Computed values

compound & symmetry & functional & result & measured \\
\hline
Ca3Zn4Ga7 & Immm & r2SCAN & mean atomic volume 18.8 Å^3/atom & - \\
TaScN2 & P63/mmc, No. 194 & r2SCAN & theoretical density 9.83 g/cm³; energy of cohesion 7.26 eV atom⁻¹; DOS(EF) 0.007 per eV per atom & - \\
Rh6YbSi4 & P-6m2, No. 187 & r2SCAN & largest local moment 0.40 Bohr magnetons; saturation magnetic polarisation Js 0.00 T; magnitude of the spin polarisation of the Fermi-level density of states 0.0 %; energy advantage of parallel spin alignment over the best alternative arrangement -12 meV per magnetic atom & - \\
TiFe & Pm-3m & r2SCAN & Allen-Dynes logarithmic average frequency ωln calculated with the r2SCAN functional 28.7 meV; λ⟨ω²⟩ 97 meV² & - \\
RaLiCl3 & P4/mbm, No. 127 & r2SCAN+rVV10 & E_form -2.63 eV atom⁻¹ & - \\
SnI4 & P-43m, No. 215 & r2SCAN+rVV10 & mean atomic volume 45.0 Å^3/atom & SnI4 (Pa-3): volume 46.07 Å³/atom (diffraction) \\
ordered Hf0.5Zr0.5OSe & R3m, No. 160 & r2SCAN & mean atomic volume 18.5 Å^3/atom & - \\
Pt2Ac & Fd-3m, No. 227 & r2SCAN & mean atomic volume 21.1 Å^3/atom & - \\